CuMnO$_{2}$ (C2/m) by r2SCAN+U -> band gap pressure coefficient 9.7 meV/GPa, calculated ∂E$_{g}$/∂(ln V) -1.08 eV, calculated volume deformation potential of the minimum direct band gap -0.88 eV, log-log slope of magnetic moment versus volume 0.25, K 112 GPa; vs observed: bulk modulus 116 GPa (monoclinic distorted delafossite, powder, synchrotron XRD in diamond anvil cell)
LiSmO$_{2}$ (P2$_{1}$/c) by r²SCAN -> G-modulus 67.9 GPa, Young modulus 172 GPa, Poisson ratio (ν) 0.26, D$_{calc}$ 6.66 g/cc, K 115 GPa, elastic anisotropy index Aᵁ 0.78; vs observed: density 6.64 g/cm³ (δ, powder, from unit cell)
Rb$_{2}$YPuTe$_{4}$ (P2/m) by r2SCAN+rVV10 -> mean atomic volume 38 Å³/atom
Sc3Pt4Ge4 (Immm) by r²SCAN -> bulk elastic modulus 157 GPa
Cs$_{2}$NaAcCl$_{6}$ (P2$_{1}$/c) by r2SCAN+rVV10 -> cesium 5p occupation number per atom 6.0, VBM-referenced center of mass of the occupied Cs 5p partial DOS -5.71 eV, actinium 6d occupation number per atom 1.6, actinium 5f occupation number per atom 0.5, VBM-referenced center of mass of the occupied Ac 5f partial DOS -0.72 eV, chlorine 3p occupation number per atom 5.6
SrBi$_{2}$Te$_{4}$ (R$\bar{3}$m) by r2SCAN+rVV10 -> Bader volume averaged over Sr sites 20.3 Å³, Bader volume averaged over Bi sites 27.4 Å³, Bader volume averaged over Te sites 43.8 Å³
Pd$_{7}$InBi$_{2}$Sb$_{2}$ (C2/m) by r²SCAN -> principal component of the electric field gradient at the bismuth site -20.8 ×10²¹ V/m², EFG asymmetry parameter η at the Bi site 0.05, Bi quadrupolar coupling magnitude 212 MHz, highest Bi NQR frequency 35.3 MHz, principal component of the electric field gradient at the antimony site -16.4 ×10²¹ V/m², EFG asymmetry parameter η at the Sb site 0.03
AgNiF$_{3}$ (R$\bar{3}$c) by r2SCAN+U -> largest sphere-integrated spin magnetisation 1.74 μ_B, splitting between spin-up and spin-down bands averaged over the top 1 eV of filled states 0.005 eV, average spin splitting in the lowest 1 eV of unoccupied states 0.006 eV, total energy of the lowest non-AM ordering minus that of the lowest AM ordering 17 meV per magnetic atom
SrNi3Cu9 (C2/m) by r²SCAN -> strontium 4d density of states at the Fermi energy per eV per strontium atom 0.24, nickel 3d density of states at the Fermi energy per eV per nickel atom 0.74, copper 3d density of states at the Fermi energy per eV per copper atom 0.11
ordered BaMg$_{0.2}$Zn$_{0.8}$ (P4/mmm) by r²SCAN -> average Ba Bader charge 1.01 e, average Mg Bader charge -0.75 e, average Zn Bader charge -1.08 e
ordered Sr$_{0.5}$Ca$_{0.5}$PbBr$_{4}$ (P2/m) by r2SCAN+rVV10 -> principal component of the electric field gradient at the strontium site 2.01 ×10²¹ V/m², EFG asymmetry parameter η at the Sr site 0.92, Sr quadrupolar coupling magnitude 14.8 MHz, highest Sr NQR frequency 2.29 MHz, principal component of the electric field gradient at the calcium site -0.52 ×10²¹ V/m², EFG asymmetry parameter η at the Ca site 0.88
MnRh5B2 (Immm) by r²SCAN -> manganese 3d occupation number per atom 5.4, Mn 3d-band center vs. E$_{F}$ (occupied states) -2.96 eV, rhodium 4d occupation number per atom 8.2, Rh 4d-band center vs. E$_{F}$ (occupied states) -3.05 eV, boron 2p occupation number per atom 2.3, B 2p-band center vs. E$_{F}$ (occupied states) -4.78 eV